Crystal  Space group  experiment  Functional  Remark  Mean atomic volume [A^3/atom]
intermetallic MnCrPt$_6$  No. 123  -  DFT (PBEsol)  -  14.4
intermetallic Ba$_2$Sr$_2$Zn  No. 139  -  PET-OMAD-S (machine-learned potential)  -  45.0
KO$_3$Br  No. 160  volume = 16.95 Å³/atom (diffraction)  SCAN  -  16.4
VMo$_4$GeSi$_2$  No. 140  -  DFT (PBEsol)  -  14.0
Pb3Te2Br2  P-1  -  PET-MAD-S 1.6 (machine-learned potential)  -  38.8
Bf-TiB  -  TiB (Pnma): volume = 10.67 Å³/atom (diffraction)  DFT (PBEsol)  doubtful: it relaxed to a cell whose proportions differ from the given one's by over 8%  10.4
Si$_3$Ge  No. 42  -  r2SCAN meta-GGA  -  21.8
BaCrS$_3$ (barium chromium sulfide)  No. 194  -  DFT (PBEsol)  -  20.6